{"compound": "orthorhombic LiCsTe", "space_group": "Pnma, no. 62", "method": "DFT-r2SCAN", "remark": "doubtful", "orientationally averaged effective hole mass (harmonic average) [m_0]": 1.347}
{"compound": "orthorhombic SnNbTi2", "space_group": "Cmcm, no. 63", "method": "DFT-r2SCAN", "cell volume per atom [Å^3/atom]": 18}
{"compound": "hexagonal NaGeP", "space_group": "P63mc, no. 186", "method": "PET-OMat-S (machine-learned potential)", "incompressibility [GPa]": 38}
{"compound": "trigonal La2BaSe3", "space_group": "P-3m1, no. 164", "system": "+1.2% shear strain between [11-20] and [0001]", "method": "DFT-HSE06", "lowest zone-center optical phonon frequency (negative if imaginary) [cm-1]": 69.47}
{"compound": "trigonal Al2NP", "space_group": "P3m1, no. 156", "system": "-0.5% biaxial strain in the (0001) plane", "method": "BLYP", "cell volume per atom [Å^3/atom]": 16}
{"compound": "orthorhombic WB2", "space_group": "Pmmn, no. 59", "method": "TM", "cell volume per atom [Å^3/atom]": 9, "expt.": "WB2 (P6/mmm): volume 8.03 Å³/atom (diffraction)"}
{"compound": "orthorhombic Al4CO4", "space_group": "Cmc21, no. 36", "system": "-0.5% biaxial strain in the (001) plane", "method": "DFT (LDA)", "cell volume per atom [Å^3/atom]": 12, "expt.": "unstrained Al4CO4 (Cmc21): volume 12.46 Å³/atom (diffraction)"}
{"compound": "rhombohedral ordered Hg0.25Zn0.75Se", "space_group": "R3m, no. 160", "method": "DFT-HSE06", "cell volume per atom [Å^3/atom]": 25}